| compound | symmetry | method | remark | result | measured |
|---|---|---|---|---|---|
| tetragonal Sr2Ni4Ga3Ge | P-4m2 | r²SCAN | - | interband ε2 (0.5 eV) 76; interband ε2 (0.75 eV) 54; interband ε2 (1 eV) 37; interband ε2 (1.25 eV) 25; interband ε2 (1.5 eV) 22; interband ε2 (2 eV) 13 | - |
| Li2SmSbS4 | P2/m | r²SCAN | 4f levels left out | energy above hull 30 meV/atom; density 4.10 g/cm³; formation energy with spin-orbit coupling -1.397 eV/atom | - |
| triclinic Mn12O17F7 | P1 | HSE06 | - | sizes of the largest moments within atomic spheres (Mn) 3.55 μB; sizes of the largest moments within atomic spheres (O) 0.13 μB | - |
| triclinic C10H12S4 | P-1 | r2SCAN+rVV10 | - | electrons per atom (filled shells, C 2p) 3.2; electrons per atom (filled shells, H 1s) 0.6; band centre from the valence band top (filled shells, H 1s) -6.70 eV; electrons per atom (filled shells, S 3p) 3.9; band centre from the valence band top (filled shells, S 3p) -5.17 eV | - |
| orthorhombic DyPtSi | Pnma | r²SCAN | - | volume 18 Å³ per atom | volume 18.26 Å³/atom (diffraction) |
| orthorhombic ScHfCu6 | Pmm2 | r²SCAN | - | quadrupole coupling size (Hf) 803 MHz; highest NQR line (Hf) 166 MHz | - |
| orthorhombic Ti2VO6 | Pnnm | r2SCAN+U | - | electrons per atom (filled shells, Ti 3d) 1.9; band centre from the valence band top (filled shells, Ti 3d) -4.49 eV; electrons per atom (filled shells, V 3d) 2.9; band centre from the valence band top (filled shells, V 3d) -3.69 eV; electrons per atom (filled shells, O 2p) 4.9; band centre from the valence band top (filled shells, O 2p) -3.74 eV | - |
| cubic BaMg3Pd | Pm-3m | r²SCAN | - | reflectance (450 nm) 47 %; reflectance (550 nm) 46 %; reflectance (633 nm) 43 %; reflectance (650 nm) 42 % | - |
| trigonal KRhCdH6 | P312 | r²SCAN | - | formation energy -0.2 eV per atom | - |
| tetragonal Pd4Se | P-42_1c | r²SCAN | - | permittivity at 633 nm (ε1) -1.6; permittivity at 633 nm (ε2) 17 | - |
| monoclinic Ba6Ga2O | P2_1/c | r²SCAN | - | mean Bader charge (Ba) 0.99 e; mean Bader charge (Ga) -2.06 e; mean Bader charge (O) -1.49 e | - |
| orthorhombic Sr4TiOsO8 | Cmmm | r²SCAN | - | volume 14 Å³ per atom | - |